{"compound": "MgSe4SnSr", "space_group": "Fdd2, orthorhombic", "method": "HSEsol", "average volume per atom [Å^3/atom]": 28, "lab value": "volume = 28.47 Å³/atom (293 K, diffraction)"}
{"compound": "rhombohedral boron carbide", "method": "vdW-DF2", "average volume per atom [Å^3/atom]": 8}
{"compound": "columbite-type nickel niobate", "method": "PBE+D3", "remark": "D3 may have made this false", "average volume per atom [Å^3/atom]": 11, "lab value": "volume = 11.16 Å³/atom (diffraction)"}
{"compound": "BaMnF4 (barium manganese fluoride)", "space_group": "Cmc21, orthorhombic", "method": "DFT (PBE)", "average volume per atom [Å^3/atom]": 17, "lab value": "volume = 15.93 Å³/atom (245 K, diffraction)"}
{"compound": "C15 YIr2", "space_group": "Fd-3m", "method": "DFT (PBE)", "average volume per atom [Å^3/atom]": 18, "lab value": "volume = 17.75 Å³/atom (diffraction)"}
{"compound": "RbC8 (rubidium graphite)", "space_group": "Fddd, orthorhombic", "method": "r2SCAN+rVV10", "average volume per atom [Å^3/atom]": 13}
{"compound": "Al3Pd2Sm", "space_group": "P6/mmm, hexagonal", "method": "vdW-DF3-opt2", "average volume per atom [Å^3/atom]": 18, "lab value": "volume = 17.76 Å³/atom (diffraction)"}
{"compound": "RuO2", "space_group": "Pa-3", "method": "PBE0", "average volume per atom [Å^3/atom]": 10, "lab value": "RuO2 (P42/mnm): volume = 10.46 Å³/atom (diffraction)"}